compound  symmetry  case  expt.  theory  theoretical direct gap Eg,dir [eV]
strontium hafnate  P4/mbm  -  SrHfO3 (Pnma): band gap 6.1 eV (film, spectroscopic ellipsometry)  DFT-r2SCAN  4.508
Sr2ScTaO6  Pmm2  -  -  DFT-HSE06  3.045
graphane (CH)  P-3m1  -  -  GW (G0W0@PBE)  5.727
YInN2  P4/nmm  -0.75% biaxial strain in the (001) plane  -  HSE06@PBE  1.809
LaN3O6  R3m  -  -  B3LYP  4.596
Cs2CaSnBr6  P4/mmm  at 2 GPa  -  optB88-vdW  1.118
InGa3Al2N6  Pm  +1% uniaxial strain parallel to [010]  -  HSE06@PBE  2.699
willemite-II silicon nitride  -  -  Si3N4 (c (cubic), Fd-3m): band gap 4.8 eV  HSEsol  5.604
GeSi5  I-4m2  -2.25% biaxial strain in the (001) plane  -  HSE06@PBE  1.303
ice VIII (water)  I4_1/amd  (001) biaxial strain, ε = -1%  unstrained H2O (ice, P63/mmc): optical gap 7.4 eV (ultraviolet absorption edge)  GW (G0W0@PBE)  8.913
Sn2TiSiO8  Cmm2  -  -  DFT-PBEsol  2.000
Ag2ZrWO6  R-3  -  -  LDA+U  1.387
hexagonal GST  P-3m1  same cell size and shape as Ge2Bi2Te5  unstrained Ge2Sb2Te5 (hexagonal, P-3m1): optical gap 0.5 eV  HSE06@PBE  0.827
HfSSe  P3m1  under 2 GPa  -  PBE0  3.068
CuPt-ordered GaP0.5As0.5  R3m  under 1 GPa  GaP0.5As0.5 (alloy, F-43m): smallest direct gap 2.04 eV (polycrystal, 1e+17 carriers per cm³, 300 K, electroreflectance)  HSE06@PBE  1.587
SiC  R-3m  -  SiC (3C, F-43m): smallest direct gap 5.8 eV (X5v-X1c critical point transition, assigned with band calculation, reflectivity)  PBE0@PBE  3.269